formula & symmetry & case & functional & volume per atom [Å3/atom] & experimental value \\
\hline
trigonal SnO2 (tin dioxide) & P3221 & - & RPBE & 20 & SnO2 (P42/mnm): volume = 11.91 Å³/atom (diffraction) \\
rhombohedral Ni2Cu5 & R-3m & (0001)-plane biaxial strain: -1.2% & LDA & 10 & - \\
cubic Pb2AlBiO6 & Fm-3m & at 12 GPa & PBEsol & 12 & - \\
MoSi2-type CuZr2 & - & - & RPBE & 20 & volume = 19.33 Å³/atom (diffraction) \\
cubic TiN (titanium nitride) & Fm-3m & at 9 GPa & PBE & 9 & TiN (Fm-3m) at ambient pressure: volume = 9.49 Å³/atom (diffraction) \\
L11 NiCu & - & - & SevenNet-l3i5 (machine-learned potential) & 11 & - \\
orthorhombic WTi3Si4 & Pmm2 & (001)-plane biaxial strain: -0.5% & PET-MAD-S 1.6 (machine-learned potential) & 15 & - \\
tetragonal Li2CdSiS4 & I-4 & -3% uniaxial strain parallel to [001] & PET-OMat-S (machine-learned potential) & 21 & - \\